## Hf4ZnInC2 (P-6m2)
r2SCAN meta-GGA results
calculated electronic band gap E_g with SOC included: 0.00 eV

## Ca₄ZrTi₃Si₄O₂₀ (P1̄)
HSE06 hybrid DFT results
calculated electronic band gap E_g with SOC included: 4.66 eV

## FeSn4 (P4/mmm)
r2SCAN meta-GGA results
calculated electronic band gap E_g with SOC included: 0.00 eV

## Sr₆AgAu₅ (Cmmm)
r2SCAN meta-GGA results
calculated electronic band gap E_g with SOC included: 0.00 eV

## Hg₂B₂F₇ (P1̄)
r²SCAN+rVV10 results
calculated electronic band gap E_g with SOC included: 0.00 eV

## Ag₇Au₄Sb (C2/m)
HSE06 hybrid DFT results
calculated electronic band gap E_g with SOC included: 0.00 eV

## Ti₄WIr₅ (P4/mmm)
r2SCAN meta-GGA results
calculated electronic band gap E_g with SOC included: 0.00 eV

## SmPt2Si2 (P4/nmm)
r2SCAN meta-GGA results
remark: 4f levels left out
calculated electronic band gap E_g with SOC included: 0.00 eV
experiment: band gap = 0 eV (a metal, no gap)

## HfZrAl₂ (Amm2)
r2SCAN meta-GGA results
calculated electronic band gap E_g with SOC included: 0.00 eV

## PbSnSe₂ (P4/mmm)
HSE06 hybrid DFT results
calculated electronic band gap E_g with SOC included: 0.00 eV

## Ba₈PdAu₂In (P2/m)
r2SCAN meta-GGA results
calculated electronic band gap E_g with SOC included: 0.00 eV

## CuSbSe₂ (copper antimony diselenide) (Pm)
HSE06 hybrid DFT results
calculated electronic band gap E_g with SOC included: 0.00 eV
experiment: CuSbSe2 (phase not stated): band gap = 1.1 eV (approximate)

## IrPtGe₆S₂ (P1̄)
r2SCAN meta-GGA results
calculated electronic band gap E_g with SOC included: 0.00 eV

## Ta₂Pd₉Sn (P4/mmm)
r2SCAN meta-GGA results
calculated electronic band gap E_g with SOC included: 0.00 eV

## La₂YBi₃ (I4/mmm)
r²SCAN+rVV10 results
calculated electronic band gap E_g with SOC included: 0.00 eV

## LaIr₂SnP (P4/nmm)
HSE06 hybrid DFT results
calculated electronic band gap E_g with SOC included: 0.00 eV

## KIrSi (P4/nmm)
HSE06 hybrid DFT results
calculated electronic band gap E_g with SOC included: 0.00 eV

## InTa3S6 (P63/mcm)
HSE06 hybrid DFT results
calculated electronic band gap E_g with SOC included: 0.00 eV

## Y₆Pt₂In (Immm)
r2SCAN meta-GGA results
calculated electronic band gap E_g with SOC included: 0.00 eV

## CuAu₈Zn₂ (C2/m)
r2SCAN meta-GGA results
calculated electronic band gap E_g with SOC included: 0.00 eV

## PdPtBi6 (R-3)
r²SCAN+rVV10 results
calculated electronic band gap E_g with SOC included: 0.00 eV

## CaScAu₄Al₂ (R3̄m)
r2SCAN meta-GGA results
calculated electronic band gap E_g with SOC included: 0.00 eV

## Y₁₀Sb₃Te₃ (P6̄2m)
r²SCAN+rVV10 results
calculated electronic band gap E_g with SOC included: 0.00 eV

## CaYSbO (P4/nmm)
r2SCAN meta-GGA results
calculated electronic band gap E_g with SOC included: 0.00 eV

## MnAuSb (F-43m)
r2SCAN meta-GGA results
calculated electronic band gap E_g with SOC included: 0.00 eV

## Pt₃Au (Pm3̄m)
r2SCAN meta-GGA results
calculated electronic band gap E_g with SOC included: 0.00 eV

## Y4PdSn8 (Pmm2)
r2SCAN meta-GGA results
calculated electronic band gap E_g with SOC included: 0.00 eV

## Hf₂CrRh (P4/mmm)
r2SCAN meta-GGA results
calculated electronic band gap E_g with SOC included: 0.00 eV

## BaIrP (Cmce)
r2SCAN meta-GGA results
calculated electronic band gap E_g with SOC included: 0.00 eV

## YAgPb (P-62m)
r2SCAN meta-GGA results
calculated electronic band gap E_g with SOC included: 0.00 eV

## Ni4Pt3 (Immm)
r2SCAN meta-GGA results
calculated electronic band gap E_g with SOC included: 0.00 eV

## Sn6Se5S (C2/m)
HSE06 hybrid DFT results
calculated electronic band gap E_g with SOC included: 0.18 eV